DFT results

CsReN2F2 (C2/c) / GGA-PBEsol / volume per atom: 19 A^3/atom
CSi7 (Pm) / MACE-MPA-0 (machine-learned potential) / volume per atom: 18 A^3/atom
CaAl2Si2, slab cut parallel to the (11-20) plane, about 8 Å thick, with Li for the outermost Ca / GGA-PBEsol / average nearest-neighbor distance ⟨d_NN⟩: 2.558 Å / thickness excluding van der Waals radii: 6.479 Å / substituent–host nearest-neighbor distance in the film: 2.705 Å
Y4Ge3 (I-43d), substitutional As on the Ge site, 8.33% As / r2SCAN+rVV10 / density of states within about 0.4 eV of the Fermi energy: 0.528 states/eV per atom
Ga2AlSb3 (C222_1), (110) face, 11.6 Å film / HSE06@PBE / calculated band gap: 0.9 eV
Mg2Cd2SeTe3 (C2), Sb substituting for Te (site 1 of 2), 8.33% Sb / GGA-PBEsol (remark: doubtful) / total spin magnetic moment of the cell: 0.333 Bohr magnetons / maximum atom-resolved spin moment: 0.079 Bohr magnetons
ordered Hf0.5Ti0.5Si2 (P2/c), (001) face, 9.1 Å film / GGA-PBE / density of states within about 0.2 eV of the Fermi energy: 0.487 states/eV per atom
ZnSnO3 (zinc tin trioxide) (C2/m), (001) face, 11.8 Å film / r²SCAN / surface energy σ: 0.8 J m-2
Sn4As3 (R-3m), neutral vacancy on the As sublattice (site 1 of 2), 28-atom cell, Sn-rich / GGA-PBEsol / formation energy E_f: 1.0 eV
Ta2O5 (tantalum(V) oxide) (Cmmm), (010) face, 19.5 Å film / GGA-PBEsol / average nearest-neighbor distance ⟨d_NN⟩: 1.932 Å / extent of the slab's atomic coordinates along the surface normal: 17.52 Å / min. internuclear distance: 1.881 Å
CdCl2 (R-3m), sheet, 1 layer / rVV10 / calculated band gap: 3.7 eV [observed: bulk CdCl2 (R-3m): band gap 6.4 eV (single crystal, near-normal-incidence reflectance)]
wurtzite InN (P63mc) / GGA-PBEsol / volume per atom: 15 A^3/atom [observed: volume 15.39 Å³/atom (diffraction)]
VSe2 (vanadium(IV) selenide) (P-3m1), nanosheet, 2 layers / LDA / density of states within about 0.2 eV of the Fermi energy: 0.772 states/eV per atom / maximum atom-resolved spin moment: 0.001 Bohr magnetons
Co2P (I4/mmm), neutral Co vacancy, under +1.5% of biaxial strain in the (001) plane, 24-atom cell, Co-rich / LDA / formation energy E_f: 1.7 eV
NbSi3C4 (P3m1), Ta substituting for Nb, 1 in 4 / LDA / density of states within about 0.4 eV of the Fermi energy: 0.252 states/eV per atom
TiO2(B) (C2/m) / r2SCANh / calculated widest band gap in the vicinity of the Fermi level: 4.011 eV / calculated ε(lowest unoccupied) − ε(highest occupied): 4.011 eV [observed: band gap 3.0 eV (TiO2 (B), n-type)]
TbYGa4 (P6/mmm) / GGA-PBEsol / a: 4.176 Å / lattice constant c: 8.024 Å
Hf2Pt5NiSi8 (Pm) / r²SCAN / volume per atom: 16 A^3/atom
MoGaSi (P3_212), (0001) face, 11.0 Å film / RPBE (remark: doubtful: it includes the strain energy of another functional's geometry) / surface energy σ: 1.8 J m-2
B6N3SbP2 (P31m) / r2SCAN+SOC / formation enthalpy: 0.1 eV/atom
MgCdCl4 (C2/m) / PBE+D3(BJ) / volume per atom: 24 A^3/atom
Janus PtSSe, nanosheet, 4 layers / LDA (remark: doubtful) / WF: 5.8 eV
B1 aluminium nitride / GGA-PBE / calculated band gap: 4.6 eV [observed: AlN (adamantine, P63mc): band gap 6.2 eV (300 K)]
TaW, (100) film, about 8 Å thick, with Mo for the outermost Ta / GGA-PBE / WF: 4.0 eV